{"formula": "monoclinic TiVGe2Si2", "sg": "C2", "xc": "PET-MAD-S 1.6 (machine-learned potential)", "cell volume per atom [A^3/atom]": 14.1}
{"formula": "ScTaPt2Ga2", "sg": "Pmc21", "xc": "MACE-MPA-0 (machine-learned potential)", "G_Hill [GPa]": 56.98, "Young's modulus E in the Hill approximation [GPa]": 153.5, "Poisson's ratio (Hill)": 0.347, "longitudinal wave velocity of the polycrystalline aggregate [km s⁻¹]": 4.394, "transverse sound velocity v_t of the polycrystalline aggregate [km s⁻¹]": 2.128, "Debye characteristic temperature from elastic data [K]": 279.0}
{"formula": "orthorhombic CoAuSi2", "sg": "Pmn21", "xc": "PBE", "D_calc [g/cm³]": 9.056, "mean distance to the closest neighbouring atom [angstrom]": 2.355, "cell parameter a [angstrom]": 3.518, "lattice parameter b [angstrom]": 5.484, "c-axis length [angstrom]": 5.931, "mean bond length between the Au site and its 10 nearest neighbours [angstrom]": 2.654}
{"formula": "CaMnFeBi2", "sg": "I-4m2", "xc": "PBEsol", "total magnetic moment per atom [μB per atom]": 0.99}
{"formula": "cubic La2CoSnO6", "sg": "Fm-3m", "xc": "PBE", "E_f [eV per atom]": -2.16}
{"formula": "orthorhombic FeCoPtNi", "sg": "Pmmm", "case": "+2% (001) biaxial strain", "xc": "PBEsol", "first-shell Fe bond distance (max.) [angstrom]": 2.599, "ε_⊥ (normal to the (001) plane) [%]": -2.005}
{"formula": "monoclinic Ge3SiO8", "sg": "C2", "case": "+1% (001) biaxial strain", "xc": "PBEsol", "electron effective mass [m_0]": 0.51}
{"formula": "monoclinic SiC (silicon carbide)", "sg": "Cm", "xc": "r²SCAN", "E_f [eV per atom]": 0.18, "lab value": "SiC (phase not stated): formation enthalpy -65.3 kJ/mol (298 K)"}
{"formula": "tetragonal SnGeSe2", "sg": "P4/mmm", "xc": "PET-MAD-S 1.6 (machine-learned potential)", "cell volume per atom [A^3/atom]": 25.0}
{"formula": "hexagonal MoP (molybdenum phosphide)", "sg": "P-6m2", "case": "-2% (0001) biaxial strain", "xc": "PBE", "cell volume per atom [A^3/atom]": 14.2, "lab value": "unstrained MoP (P-6m2): volume 14.35 Å³/atom (diffraction)"}
{"formula": "rhombohedral NaNbWO6", "sg": "R3", "xc": "PBE", "remark": "doubtful", "hole eff. mass (directional harmonic avg.) [m_0]": 2.130}
{"formula": "V10CoBiSb4", "sg": "I422", "xc": "PBE", "cell volume per atom [A^3/atom]": 16.1}
{"formula": "monoclinic Na4Li3Mn5O12", "sg": "C2/m", "xc": "r²SCAN", "highest spin moment of any atom [Bohr magnetons]": 3.790}
{"formula": "orthorhombic TiNiAl", "sg": "Amm2", "case": "[010] axis strained uniaxially by +3%", "xc": "LDA", "cell volume per atom [A^3/atom]": 13.5}
{"formula": "monoclinic CdZn3S3Se", "sg": "Cm", "xc": "PBE", "wavenumber of the lowest-lying optical phonon at the Brillouin zone centre (negative if imaginary) [1/cm]": 51.99, "average high-frequency dielectric constant": 6.254, "direction-averaged n(0)": 2.501}
{"formula": "tetragonal Sr2TiSnO6", "sg": "P4/mmm", "case": "shear strain of +1.12% between the [001] and [100] directions", "xc": "LDA", "calculated smallest valence-to-conduction band gap at the same k-point [eV]": 2.989}
{"formula": "monoclinic Cu2CeYSe4", "sg": "C2/m", "xc": "PBEsol", "remark": "doubtful: the smearing may have much effect on the result", "total magnetic moment per atom [μB per atom]": 0.12}
{"formula": "trigonal GeSi2C2Sn", "sg": "P3m1", "xc": "r²SCAN", "average DOS within approximately ±0.2 eV of the Fermi level [states/eV per atom]": 0.288}
{"formula": "ScZrCo2In", "sg": "Cmmm", "xc": "PBE", "cell volume per atom [A^3/atom]": 17.1}
{"formula": "tetragonal LaEuP2O8", "sg": "I-4m2", "case": "+1% (110) biaxial strain", "xc": "PBEsol", "ε_⊥ (normal to the (110) plane) [%]": -1.559}
{"formula": "trigonal In2O3 (indium oxide)", "sg": "P3121", "case": "-1% (11-20) biaxial strain", "xc": "r²SCAN", "cell parameter a [angstrom]": 5.337, "c-axis length [angstrom]": 7.316, "D_calc [g/cm³]": 7.590, "mean distance to the closest neighbouring atom [angstrom]": 2.137, "shortest O nearest-neighbour distance [angstrom]": 2.113, "first-shell O bond distance (max.) [angstrom]": 2.237, "lab value": "unstrained In2O3 (bcc, Ia-3): density 7.18 g/cm³"}
{"formula": "BaAg2GeS4", "sg": "I-42m", "case": "+2% biaxial strain in the (001) plane", "xc": "PBEsol", "strain energy E_s [meV atom⁻¹]": 5.238, "mean in-plane stress (negative in compression) [GPa]": 1.907}
{"formula": "Zn4STe2Se", "sg": "Pmm2", "xc": "RPBE", "hole eff. mass (directional harmonic avg.) [m_0]": 0.224}
{"formula": "CsPbBr2Cl", "sg": "P4/mmm", "case": "+1% biaxial strain in the (110) plane", "xc": "AM05", "wavenumber of the lowest-lying optical phonon at the Brillouin zone centre (negative if imaginary) [1/cm]": -38.66}